Formula	Space group	Case	Method	Remark	Result	measured
Zr2CN	P-3m1	-	GGA-PBE	-	cell volume per atom 12.6 Å^3/atom	-
Cu3Sn	#194	(0001) facet, 6.3 Å thin film	r2SCAN+SOC	-	calculated electronic band gap 0.00 eV	bulk Cu3Sn (Cmcm): band gap 0 eV (metallic, no gap)
Hf2TiSnO8	#3	-	MACE-MPA-0+D3(BJ) (machine-learned potential)	-	bulk modulus B0 170 GPa	-
GeCSi6	#8	-	r²SCAN	-	min. internuclear distance 1.916 Å	-
Ta2VN3	#189	(10-11) facet, 7.2 Å thin film	GGA-PBEsol	-	E_vac − EF 3.95 eV	-
corundum-type Ti2O3	#167	(0001) facet, 9.3 Å thin film	DFT-LDA	-	E_vac − EF 3.41 eV	Ti2O3 (R-3c): work function 3.9 eV (single crystal, (10-12) face, UHV cleaved)
zinc-blende InSb	F-43m	(110) surface, 13.7 Å film	DFT-LDA	-	ionization potential 4.69 eV	ionisation energy 4.77 eV (single crystal, (110) face, 300 K, p-type, 5e14 cm-3, photoelectric emission)
Cd2MgZn7Te10	#6	-	GGA-PBEsol	-	harmonic mean of the directional hole effective masses 0.240 m0; mixing energy relative to CdZn4Te5 and CdMg4Te5 in the R3m structure 5.026 meV/atom	-
hexagonal diamond Si	#194	gallium substitutional (GaSi), doped with 25% gallium	GGA-PBEsol	doubtful	average of the 4 shortest interatomic distances from the doping site 2.450 Å; volume change per atom 4.051 %	-
ZrCl3	#193	neutral zirconium self-interstitial (Zr_i), 24-atom supercell, Zr-rich conditions	PET-OMat-S (machine-learned potential)	doubtful: it includes the strain energy of another functional's geometry	E_form 1.47 eV	-
Ti2InC	P63/mmc	neutral C vacancy, 32-atom cell, from the pure elements	GGA-PBE	doubtful: it includes the strain energy of another functional's geometry	E_form 3.35 eV	-
SnGeTe2	#8	(010) facet, 6.4 Å thin film	GLLB-SC	-	calculated Eg (direct) 0.788 eV	-
GeC3Si6	#8	-	GGA-PBE	-	average DOS within approximately ±0.4 eV of the Fermi level 0.100 states/eV per atom	-
KCrS2	R-3m	(11-20) surface, 7.2 Å film	GGA-PBE	-	surface energy γ 0.58 J/m²	-
CdZn3O4	#156	-	HSE06+D3(BJ)	-	calculated widest band gap in the vicinity of the Fermi level 1.649 eV; calculated HOMO-LUMO energy gap ΔEHL 1.649 eV	CdZn3O4 (alloy, P63mc): band gap 2.46 eV (film, near-band-edge luminescence)
Ti3Cu2Al	Pmmn	(010) surface, 16.7 Å film	GGA-PBE	-	calculated electronic band gap 0.00 eV	-
WGeSi	#107	-	PET-MAD-S 1.6 (machine-learned potential)	-	E_form -0.07 eV per atom	-
Nb2CS2	#166	freestanding sheet, 3-layer stack	GGA-PBEsol	-	average DOS within approximately ±0.2 eV of the Fermi level 0.298 states/eV per atom	-
TiCrC2	#166	-	DFT-LDA	doubtful: it includes the strain energy of another functional's geometry	E_form -0.45 eV per atom	-
corundum-type In2O3	-	(0001) facet, 7.4 Å thin film	PBE+D3(BJ)	doubtful: it includes the strain energy of another functional's geometry	surface energy γ 1.32 J/m²	-
α-cristobalite-like CO2	P41212	(001) surface, 7.0 Å film	r²SCAN	doubtful: it includes the strain energy of another functional's geometry	surface energy γ -0.43 J/m²	-
In4GaSc3N8	#156	-	HSEsol	-	calculated widest band gap in the vicinity of the Fermi level 1.792 eV; calculated HOMO-LUMO energy gap ΔEHL 1.792 eV	-
WMo3Se2Te6	#6	freestanding sheet, 2-layer stack	GGA-PBEsol	-	average DOS within approximately ±0.2 eV of the Fermi level 0.294 states/eV per atom	-
TaPbSe2	#187	arsenic on the lead site (AsPb), doped with 11.1% arsenic	GGA-PBE	-	lattice parameter a 3.470 Å; length of lattice vector c 9.452 Å; average of the 8 shortest interatomic distances from the doping site 3.287 Å; volume change per atom -1.026 %	-
YSc2AlN4	I-4m2	-	DFT-LDA	-	density 4.837 g cm⁻³; average nearest-neighbor distance 2.160 Å; lattice parameter a 4.510 Å; length of lattice vector c 8.840 Å; mean nearest-neighbour (NN) distance of scandium for a coordination number of 6 2.245 Å; mean nearest-neighbour (NN) distance of aluminum for a coordination number of 6 2.210 Å	-
In2AlGaTe4	#156	silicon on the aluminum site (SiAl), 1/4 substitution	r2SCAN+D3(BJ)	-	lattice parameter a 4.195 Å; length of lattice vector c 17.53 Å; average of the 4 shortest interatomic distances from the doping site 2.647 Å; volume change per atom -0.262 %	-
TiGa3	-	slab cut parallel to the (100) plane, approximately 8 Å thick	GGA-PBE	-	average DOS within approximately ±0.2 eV of the Fermi level 0.723 states/eV per atom	-
Al2AsP	P3m1	(11-20) surface, 3.9 Å film	HSE06@PBE	-	calculated electronic band gap 2.88 eV	-
Ni2GeSi	#26	(010) facet, 11.3 Å thin film	GGA-PBE	-	E_vac − EF 4.13 eV	-
AlIn2GaP3As	#8	-	r²SCAN	doubtful: it includes the strain energy of another functional's geometry	mixing energy relative to In3GaP3As and Al3GaP3As in the Cm structure -0.353 meV/atom	-
SnO2	#87	(100) facet, 16.0 Å thin film	GGA-PBEsol	-	surface energy γ 0.89 J/m²	-
TaW3S4Se4	#156	niobium on the tungsten site (NbW) (site 3 of 3), 1/9 substitution	GFN1-xTB (tight binding)	-	average DOS within approximately ±0.4 eV of the Fermi level 0.409 states/eV per atom	-